First-principles data

MoCrTa4Ti4 (No. 2) was studied in optPBE-vdW, where its formation energy equals 0.0 eV/atom. Na3HF2 (No. 164) was studied in r2SCAN, where its lattice constant a equals 3.287 Å, its lattice constant c equals 8.057 Å, its density equals 2.379 g/cm³ and its mean distance to the nearest neighbour equals 2.318 Å. Within r2SCAN+SOC, Cu5Ag (No. 123) is found to have a density of states within about 0.2 eV of the Fermi level of 0.289 states/eV per atom. Within MS-B86bl, PdTa (No. 129) (uniaxial strain ∥ [100]: +1.6%) is found to have a theoretical band gap of 0.0 eV. Co3IrTa2 (No. 166) was studied in PBEsol, where its theoretical band gap equals 0.0 eV. Mg2Hg2Sr3P4 (No. 164) was studied in HSE06, where its theoretical band gap equals 0.0 eV. Within mBEEF, Ru2Mo2CN (No. 44) is found to have a theoretical band gap of 0.0 eV. TaSb4 (No. 15) was studied in HSE06, where its theoretical band gap equals 0.0 eV. Within HSE06, CoLaPoO6 (No. 149) is found to have a theoretical smallest direct gap of 3.159 eV. Within HSE06, HfGaInZnN4 (No. 6) is found to have an elastic Debye temperature of 403.9 K. Within B3PW91, Y2C3N6 (C2/m) is found to have a theoretical smallest direct gap of 4.171 eV. Within HSE06, SnHfO4 (No. 15) ((100) plane strained biaxially by +1.5%) is found to have a theoretical band gap of 4.7 eV. Within PBEsol, B5N3AsP (Amm2) (remark: doubtful: the cell and its end members may not have kept one structure) is found to have an energy of mixing from B5N3P2 and B5N3As2 in the Cm structure of 13.80 meV/atom. Within HISS, ZrSc4Mg3 (No. 123) is found to have a theoretical band gap of 0.0 eV. Li3NaRb2Cs2S4 (No. 42) was studied in r2SCAN+D3(BJ)-ATM, where its hole mass (harmonic mean over directions) equals 1.254 m_e. gamma-Mg2GeO4 (uniaxial strain ∥ [001]: +3%) was studied in r2SCAN, where its lowest optical phonon at the zone centre (negative if imaginary) equals 199.2 cm⁻¹. Within PBEsol, YLaAg4 (No. 216) is found to have a lowest optical phonon at the zone centre (negative if imaginary) of 65.11 cm⁻¹. Au5La (No. 123) was studied in r2SCAN, where its formation energy equals -0.4 eV/atom. VAlO4 (No. 216) was studied in BLYP (remark: doubtful), where its hole mass (harmonic mean over directions) equals 1.869 m_e. GeSc4STe6 (No. 164) was studied in r2SCAN+rVV10 (remark: without LO-TO splitting), where its highest zone-center phonon frequency equals 276 cm-1. CaSrNBr (No. 164) was studied in PBEsol, where its shear modulus (Hill average) equals 33.23 GPa, its Young's modulus (Hill average) equals 83.02 GPa, its elastic constant C11 equals 106.3 GPa, its elastic constant C12 equals 35.76 GPa and its elastic constant C13 equals 27.42 GPa. Within BLYP, Pt2Si (No. 139) is found to have a density of states within about 0.2 eV of the Fermi level of 0.253 states/eV per atom and a mean Fermi velocity of 10.75 10⁵ m/s. ZrSi3CGe3 (Pmm2) was studied in mBEEF, where its volume equals 19 Å³/atom. rock-salt GaTe (Fm-3m) (+2.25% shear strain between [001] and [110]) was studied in r2SCAN, where its mean distance to the nearest neighbour equals 2.930 Å, its shortest distance from Ga to its first shell of neighbours equals 2.930 Å and its longest distance from Ga to its first shell of neighbours equals 2.930 Å. AgAu2TlTiS4 (P-42m) was studied in PBEsol, where its formation energy equals -0.5 eV/atom. Within HSE12s, MgYAu2Zn2 (P-3m1) is found to have a density of states within about 0.2 eV of the Fermi level of 0.399 states/eV per atom. CdO (No. 160) was studied in PBEsol+D3(BJ), where its volume equals 16 Å³/atom. Experimentally, CdO (Fm-3m) has a volume of 12.94 Å³/atom (diffraction). Within PBEsol, WZnN2 (No. 194) is found to have a formation energy of -0.4 eV/atom. Within r2SCAN-L, ZrTi4N4 (No. 87) ((001) plane strained biaxially by -3%) (remark: doubtful: the average over energy may be far from the value at the Fermi level itself, and can even change the other way) is found to have a density of states within about 0.2 eV of the Fermi level of 0.505 states/eV per atom. ordered Sn0.5Ge0.5O2 (No. 18) was studied in r2SCAN, where its formation energy equals -1.8 eV/atom. Within r2SCAN+D4, H3BOF4 (P-1) (at 6 GPa) is found to have a volume of 7 Å³/atom. When H3BOF4 (P-1) at ambient pressure is measured, the volume is 9.84 Å³/atom (diffraction). SiGe (P63mc) was studied in HSE06, where its lattice constant a equals 3.917 Å, its lattice constant c equals 12.86 Å, its density equals 3.914 g/cm³, its mean distance to the nearest neighbour equals 2.400 Å, its shortest distance from Ge to its first shell of neighbours equals 2.399 Å and its longest distance from Ge to its first shell of neighbours equals 2.420 Å.